Simulation summary

Crystal  Symmetry  Case  Theory  Theoretical lowest direct bandgap [eV]  measured
Ba2SrNb2O8  R-3m  -  DD-RSH-CAM  7.577  -
lanthanum selenide (La2Se3)  C2/m  cell parameters taken from Y2Se3  HSE06  2.001  unstrained La2Se3 (I-43d): band gap = 2.3 eV
calcium lanthanum hafnium oxide (CaLa2HfO6)  R3  -  revPBE0+SOC  7.099  -
cubic BP  -  -  HSE06  4.346  BP (F-43m): smallest direct gap = 4.25 eV (film, photo- and electroreflectance)